Computed values

Formula  Space group  Case  Functional  Remark  Result  experiment
WMo2S6  Cm  +3% biaxial strain in (001), no Poisson relaxation  vdW-DF2  -  hole conductivity effective mass (directional harmonic mean) 0.832 m₀  -
KBiTi2O6  Fm-3m  at 2 GPa  GLLB-SC  doubtful  hole conductivity effective mass (directional harmonic mean) 1.635 m₀  -
CrO  P42/mmc  +1.6% biaxial strain in (001), no Poisson relaxation  SCAN  -  hole conductivity effective mass (directional harmonic mean) 1.391 m₀; highest spin magnetic moment among all atomic sites 3.383 Bohr magnetons; energy relative to the unstrained structure 4.532 meV atom⁻¹; avg. in-plane stress (+ = tension) 4.323 GPa  -
orthorhombic GeS  Pnma  -  LDA  -  hole conductivity effective mass (directional harmonic mean) 0.325 m₀  hole mass 2.44 m_e (orthorhombic layered, along c, 77 K, ARPES)